* alpha-BeSO$_4$: r2SCAN+rVV10 binding energy per atom relative to free atoms 5.08 eV atom⁻¹
* pyrite-type PtSb$_2$ (space group Pa$\bar{3}$, no. 205): DFT (PBE) elastic tensor component C$_{33}$ 210 GPa, elastic tensor component C$_{44}$ 44.3 GPa, elastic tensor component C$_{66}$ 44.3 GPa; vs measured: C44 = 59 GPa (pyrite, single crystal, 298 K, ultrasonic pulse-echo)
* PbB$_4$O$_7$ (space group Pmn2$_1$, no. 31): DFT (PBE) formation enthalpy -2.22 eV atom⁻¹; vs measured: formation enthalpy = -2858 kJ/mol, or -2.468 eV/atom (298 K)
* spinel CdCr2S4 (space group Fd-3m): rev-vdW-DF2 formation enthalpy -0.75 eV atom⁻¹
* perovskite MgKF$_3$ (space group Pm$\bar{3}$m, no. 221): DFT (r2SCAN) binding energy per atom relative to free atoms 4.62 eV atom⁻¹
* Th$_3$Si$_2$ (space group P4/mbm, no. 127): rVV10 net magnetization 0.00 μB per atom
* scheelite-type NaIO4 (space group I41/a): DFT (r2SCAN) calculated lowest direct bandgap 2.69 eV
* VLaO$_4$ (space group P2$_1$/c, no. 14): PBE+U (remark: without LO-TO splitting) highest Γ-point phonon frequency 862 1/cm; vs measured: highest zone-centre phonon = 881 cm⁻¹ (monazite, infrared)
* zinc-blende GaAs: r2SCAN+D3 clamped-ion dielectric permittivity ε(∞) 11.4; vs measured: electronic permittivity = 10.9 (used at 9-11 um)
* mullite-type Ga$_4$Bi$_2$O$_9$: BLYP compression modulus 81 GPa; vs measured: bulk modulus = 102 GPa (synchrotron powder XRD in diamond anvil cell)
* Pb$_3$O$_4$ (space group P4$_2$/mbc, no. 135): hybrid DFT (HSE06) calculated lowest direct bandgap 2.23 eV
* La2O2Te (space group I4/mmm), on the r2SCAN structure: LC-ωPBE calculated band-gap energy 7.27 eV
* Mo$_4$GaS$_8$ (space group F$\bar{4}$3m, no. 216): DFT (r2SCAN) average volume per atom 18.1 Å³/atom; vs measured: volume = 17.77 Å³/atom (diffraction)
* ulexite (NaCaB$_5$O$_6$(OH)$_6$·5H$_2$O): B3LYP G (polycrystalline average) 16.9 GPa, Young's modulus of a randomly oriented polycrystal 42.8 GPa, aggregate Poisson's ratio 0.264, elastic tensor component C$_{11}$ 67.7 GPa, elastic tensor component C$_{12}$ 12.8 GPa, elastic tensor component C$_{13}$ 13.0 GPa
* AsSeI (space group P2$_1$/c, no. 14): r2SCAN+rVV10 lattice parameter a 8.903 Å, cell length b 4.097 Å, unit cell dimension c 13.001 Å, unit cell parameter beta 130.51 °
* Ta$_2$SrO$_6$ (space group Pnma, no. 62), single point on the r2SCAN geometry: QSGW calculated band-gap energy 6.49 eV; vs measured: band gap = 4.4 eV (orthorhombic)
* beta-RuP$_4$ (space group P$\bar{1}$, no. 2): revTPSS lattice parameter a 4.712 Å, cell length b 7.139 Å, unit cell dimension c 7.516 Å, α 111.15 °, unit cell parameter beta 90.41 °, interaxial angle gamma 100.35 °; vs measured: a = 4.713 Å (diffraction, on the paper's own axes)
* orthorhombic SiP (space group Cmc2$_1$, no. 36): vdW-DF2 lattice parameter a 3.610 Å, cell length b 21.134 Å, unit cell dimension c 14.314 Å; vs measured: a = 3.526, b = 20.563, c = 13.666 Å (single crystal, 293 K, single-crystal X-ray diffraction, on the paper's own axes)
* AgGdGe (space group P$\bar{6}$2m, no. 189): vdW-DF-cx average volume per atom 20.5 Å³/atom; vs measured: volume = 20.92 Å³/atom (diffraction)
* MnGeP2 (space group I-42d), on the r2SCAN structure: TASK calculated band-gap energy 1.59 eV
* B27-TiB: hybrid DFT (HSE06) formation enthalpy -0.92 eV atom⁻¹; vs measured: formation enthalpy = -160.25 kJ/mol (298 K)
* pyrite FeS$_2$: RPBE static relative permittivity 26.7; vs measured: static permittivity = 24.11
* Hg$_3$Tl$_2$Se$_4$ (space group C2/c, no. 15): revPBE (remark: it relaxed far from the starting structure) formation enthalpy -0.23 eV atom⁻¹
* BaMnO3 (space group P63mc): DFT (r2SCAN) binding energy per atom relative to free atoms 5.38 eV atom⁻¹